Simulation summary

We ran HSE06 on Zn3Rh2La (space group P6/mmm) (remark: without LO-TO splitting) and found that its top zone-centre optical mode is 236 cm⁻¹.
When GeSi3C3Sn (space group Cm) is calculated with SevenNet-0 (machine-learned potential) (remark: without LO-TO splitting), the top zone-centre optical mode is 755 cm⁻¹.
We ran r²SCAN+D3(BJ) on AuNO2F6 (space group P2/m) (at 1.5 GPa) (remark: without LO-TO splitting) and found that its top zone-centre optical mode is 2447 cm⁻¹.
When Cu2CrS4 (space group P-42m) (+2% biaxial strain in the (001) plane) is calculated with r²SCAN+rVV10 (remark: without LO-TO splitting), the top zone-centre optical mode is 474 cm⁻¹.
We ran r2SCAN on Nb2GaC MAX phase (space group P63/mmc) (-1.2% biaxial strain in the (11-20) plane) (remark: without LO-TO splitting) and found that its top zone-centre optical mode is 652 cm⁻¹.
We ran PET-OMat-S (machine-learned potential) on GaPt5P (space group P4/mmm) (remark: without LO-TO splitting) and found that its top zone-centre optical mode is 340 cm⁻¹.
We ran r2SCAN on SrZrAs2O8 (space group C2/m) (at 8 GPa) (remark: without LO-TO splitting) and found that its top zone-centre optical mode is 958 cm⁻¹.
We ran r2SCAN on CuPtMg4 (space group I422) (remark: without LO-TO splitting) and found that its top zone-centre optical mode is 278 cm⁻¹.
We ran PBEsol on Ti2Hf2O (space group P-3m1) (remark: without LO-TO splitting) and found that its top zone-centre optical mode is 458 cm⁻¹.
We ran PBEsol on InHfTe2 (space group R-3m) (remark: without LO-TO splitting) and found that its top zone-centre optical mode is 198 cm⁻¹.
When LaRh2In2B (space group P4/mmm) is calculated with r2SCAN (remark: without LO-TO splitting), the top zone-centre optical mode is 421 cm⁻¹.
We ran PBEsol on Cd3Mg2S3Se2 (space group R3m) ((0001)-plane biaxial strain: +3%) (remark: without LO-TO splitting) and found that its top zone-centre optical mode is 346 cm⁻¹.
When epsilon-dititanium nitride (space group P42/mnm) (uniaxially strained by -1.5% along [110]) is calculated with PET-OMat-S (machine-learned potential) (remark: without LO-TO splitting), the top zone-centre optical mode is 646 cm⁻¹.
We ran SevenNet-l3i5 (machine-learned potential) on Au3Pt (space group C2/m) ((001)-plane biaxial strain: +2.4%) (remark: without LO-TO splitting) and found that its top zone-centre optical mode is 137 cm⁻¹.
We ran r2SCAN on In6P4SbAs (space group Cm) (-3% biaxial strain in the (010) plane) (remark: without LO-TO splitting) and found that its top zone-centre optical mode is 340 cm⁻¹.
When GaIn2NAs2 (space group I-4m2) is calculated with PET-MAD-S 1.6 (machine-learned potential) (remark: without LO-TO splitting), the top zone-centre optical mode is 422 cm⁻¹.
We ran r2SCAN on w-boron monoarsenide (pressure: 8 GPa) (remark: without LO-TO splitting) and found that its top zone-centre optical mode is 754 cm⁻¹. As measured, BAs (zinc blende, F-43m) at ambient pressure has a highest zone-centre phonon of 697.7 cm⁻¹ (single crystal, Raman spectroscopy).
We ran r2SCAN on Cd4SSe3 (space group Pm) ((001)-plane biaxial strain: -1.6%) (remark: without LO-TO splitting) and found that its top zone-centre optical mode is 267 cm⁻¹.
We ran PET-OMAD-S (machine-learned potential) on chalcopyrite copper aluminium disulphide (remark: without LO-TO splitting) and found that its top zone-centre optical mode is 431 cm⁻¹. Experiment gives it a highest zone-centre phonon of 446 cm⁻¹ (single crystal, 300 K, Raman scattering).
When PtZn2In (space group I-4m2) is calculated with PBEsol (remark: without LO-TO splitting), the top zone-centre optical mode is 186 cm⁻¹.
When ReO3-type tungstia (+4.5% [001]/[110] shear strain) is calculated with PBEsol (remark: without LO-TO splitting), the top zone-centre optical mode is 613 cm⁻¹.
When löllingite (iron diarsenide) (pressure: 4 GPa) is calculated with r2SCAN (remark: without LO-TO splitting), the top zone-centre optical mode is 354 cm⁻¹.
We ran HSE06 on MnRb2Cl4Br2 (space group I4/mmm) (remark: without LO-TO splitting) and found that its top zone-centre optical mode is 353 cm⁻¹.
We ran vdW-DF2 on HgCd3Se2Te2 (space group P3m1) (remark: without LO-TO splitting) and found that its top zone-centre optical mode is 164 cm⁻¹.
When Al2AuNi (space group R3m) is calculated with r2SCAN (remark: without LO-TO splitting), the top zone-centre optical mode is 361 cm⁻¹.
We ran r2SCAN on RhLaP (space group I41md) (remark: without LO-TO splitting) and found that its top zone-centre optical mode is 316 cm⁻¹.
When GaPt2Ti2Sb (space group I-42d) is calculated with PBEsol (remark: without LO-TO splitting), the top zone-centre optical mode is 285 cm⁻¹.
When IrLiSe2 (space group R-3m) ((11-20)-plane biaxial strain: -1.5%) is calculated with PBEsol (remark: without LO-TO splitting), the top zone-centre optical mode is 218 cm⁻¹.
We ran Stillinger-Weber (force field) on ZnHg3CdS5 (space group R3m) (remark: without LO-TO splitting) and found that its top zone-centre optical mode is 444 cm⁻¹.
We ran r2SCAN on CuIrSr2 (space group R3m) (remark: without LO-TO splitting) and found that its top zone-centre optical mode is 223 cm⁻¹.
When AuNi4Lu (space group F-43m) is calculated with PET-OMat-S (machine-learned potential) (remark: without LO-TO splitting), the top zone-centre optical mode is 320 cm⁻¹.
We ran HISS on InMg3Ba2 (space group R-3m) (remark: without LO-TO splitting) and found that its top zone-centre optical mode is 213 cm⁻¹.